Simulation summary

[r2SCAN+rVV10] tetragonal Sr9Bi2Te6 [P-4m2]: volume per atom = 38 A^3/atom
[r2SCAN+rVV10] trigonal CsCuPd3Se4 [P3m1], (10-11) surface plane (remark: may be polar): surface energy = 0.5 J m⁻²
[DFT (r2SCAN)] hexagonal YCuSn [P63mc]: E_form = -0.7 eV per atom
[hybrid DFT (HSE06)] orthorhombic CuBS2 [Pca21]: theoretical band gap = 3.1 eV [experimental value: CuBS2 (I-42d): band gap 3.61 eV (powder, UV-Vis diffuse reflectance)]